DFT results

Formula	Symmetry	lab value	Functional	Calculated band gap [eV]
molybdenum sulfide selenide	P-3m1, no. 164	MoSeS (P3m1): optical gap 1.68 eV (film, 1 layer, photoluminescence)	HSE06	1.3
In3YSe6	R3, no. 146	-	r2SCAN	0.8
Y2SiTe	I41/amd, no. 141	-	HSE06	0.0
Pt2La3Ca	Pmc21, no. 26	-	r2SCAN	0.0